PBEsol run on RaSnF6 (R-3) finished: polycrystalline shear modulus in the Voigt-Reuss-Hill approximation = 21.84 GPa, polycrystalline Young's modulus (Hill) = 53.59 GPa, elastic stiffness constant C11 = 63.70 GPa, elastic stiffness constant C12 = 13.56 GPa, elastic stiffness constant C13 = 11.78 GPa
r2SCAN run on Nb2MoO8 (P1), +2.4% biaxial strain in the (001) plane, other dimensions held finished: average nearest-neighbour interatomic distance = 1.828 Å, smallest first-neighbour distance of oxygen = 1.714 Å, maximum distance from O to its first-shell neighbors = 2.167 Å
PET-OMat-S (machine-learned potential) run on InB4N5 (Imm2) (remark: without LO-TO splitting) finished: highest-frequency Γ mode without LO–TO splitting = 1099 cm^-1
PBEsol run on TlHF2 (R-3m), under uniaxial strain of -0.5% in the [0001] direction (remark: without LO-TO splitting) finished: highest-frequency Γ mode without LO–TO splitting = 1451 cm^-1
r2SCAN run on Ba2HfS2Se2 (I4/mmm) (remark: without LO-TO splitting) finished: highest-frequency Γ mode without LO–TO splitting = 343 cm^-1
r2SCAN run on CuGe2As3 (Cc) finished: average distance from Ge to its 4 nearest neighbors = 2.466 Å
PET-OMat-S (machine-learned potential) run on CuTaSn (P63/mmc) finished: cell volume per atom = 17.2 Å³/atom
LDA run on K4HClBr2 (P2/m) finished: theoretical band-gap energy = 3.41 eV
r2SCAN run on Zn5STe4 (I-4) finished: a = 9.430 Å, lattice parameter c = 5.964 Å, D_calc = 5.443 g/cm^3, average nearest-neighbour interatomic distance = 2.498 Å
PBEsol run on LaHTeSe (Pm) finished: ΔHf = -1.04 eV per atom
PBEsol run on Ag2Al2STeSe2 (C2) finished: compression modulus = 60 GPa
r2SCAN run on ZrTiAu (I4mm) finished: phonon-limited basal-plane resistivity at 300 K = 25.28 μΩ-cm, phonon contribution to the c-axis resistivity at 300 K = 31.53 μΩ-cm, e-ph coupling constant = 0.238, electronic mean free path ℓ at 300 K = 8.266 nm
HSE06 run on FePtNi (I4mm), +2.4% biaxial strain in the (110) plane (remark: doubtful: it relaxed to a cell whose proportions differ from the given one's by over 8%) finished: total magnetic moment per atom = 1.56 μB per atom
PBEsol run on Ti2ZnGe (P4/mmm) finished: ΔHf = -0.46 eV per atom
HSE06 run on HfSi2C3 (Pmm2) finished: cell volume per atom = 12.0 Å³/atom
r2SCAN+D3(BJ) run on In2Ga2Se3Te (Cm) finished: a = 16.77 Å, b-axis length = 3.977 Å, lattice parameter c = 6.902 Å, D_calc = 5.347 g/cm^3, average nearest-neighbour interatomic distance = 2.539 Å, interaxial angle β in the conventional cell = 98.11 °
rev-vdW-DF2 run on Mg3ZrIr4 (P4/mmm) (remark: doubtful: it includes the strain energy of another functional's geometry) finished: ΔHf = -0.47 eV per atom
r2SCAN run on WAl5 (R32), under uniaxial strain of +2.4% in the [1-100] direction finished: average DOS within approximately ±0.2 eV of the Fermi level = 0.245 states/eV per atom, strain energy = 5.126 meV atom⁻¹, uniaxial stress σ (positive in tension) = 4.392 GPa
HSE06+D3(BJ) run on Sb2S2Te (R-3m), ε_biax = +1.5% in the (0001) plane finished: theoretical band-gap energy = 1.06 eV
DD-r2SCANH+SOC run on Ba2TiPtO6 (Fm-3m) finished: theoretical band-gap energy = 2.41 eV
rVV10 run on GaBr2I (P-1), at 2 GPa finished: softest optical mode frequency at q = 0 (negative if unstable) = 37.65 cm^-1
HSE06 run on AuCu (I41/amd) (remark: doubtful: it includes the strain energy of another functional's geometry) finished: ΔHf = -0.07 eV per atom; vs experiment: AuCu (P4/mmm): formation enthalpy = -17.99 kJ/mol, or -0.09323 eV/atom (320 K, liquid tin solution calorimetry)
PBEsol run on AgInSe (Cmcm) finished: softest optical mode frequency at q = 0 (negative if unstable) = -37.42 cm^-1
PBE0 run on 2H-AgAlO2 finished: theoretical lowest direct bandgap = 4.936 eV
SevenNet-l3i5+D3(BJ) (machine-learned potential) run on AlS (Fmm2) finished: ΔHf = -0.94 eV per atom
HSE06 run on Pb2SnGeAs4 (I-4) (remark: doubtful: the gap is so narrow that the bands may be inverted) finished: CBM effective mass = 0.26 mₑ
SOGGA11 run on Al2BiSbO8 (Immm) finished: ΔHf = -1.55 eV per atom
PBEsol run on CaCu2Zn2 (I4/mmm) finished: ΔHf = -0.14 eV per atom
HISS run on TlSbBr6 (C2/m) finished: theoretical band-gap energy = 1.94 eV
PBEsol run on LiK2BiBr6 (R3) finished: ΔHf = -1.44 eV per atom
r2SCAN run on Sr2ZrTiO6 (C2/m) finished: a = 9.801 Å, b-axis length = 5.670 Å, lattice parameter c = 5.700 Å, D_calc = 5.278 g/cm^3, average nearest-neighbour interatomic distance = 2.093 Å, interaxial angle β in the conventional cell = 125.4 °
r2SCAN-L run on Ti2TaGe3 (Pmmm) finished: cell volume per atom = 16.1 Å³/atom